crystal & symmetry & experiment & method & average volume per atom [Å^3/atom] \\
\hline
ε-ZrH2 & I4/mmm & volume = 9.25 Å³/atom (diffraction) & DFT (r2SCAN) & 9.2 \\